Within r²SCAN, Nb₃MoCo₁₂ (space group P4/mmm, tetragonal) is found to have a calculated band gap E_g of 0.00 eV. AgPd₆AuSn₄ (space group C2/m, monoclinic) (biaxially strained by +2% in the (001) plane, cell otherwise fixed) was studied in GGA-PBE, where its calculated band gap E_g equals 0.00 eV. ordered PbS₀.₅Se₀.₅ (space group R3̄m, rhombohedral) (at a pressure of 2 GPa) was studied in revPBE, where its calculated band gap E_g equals 0.20 eV. In the lab, PbS0.5Se0.5 (alloy, Fm-3m) at ambient pressure shows a band gap of 0.33 eV (300 K). TaNb2V2N5 (space group R3m) (at 6 GPa) was studied in GGA-PBEsol, where its calculated band gap E_g equals 0.00 eV.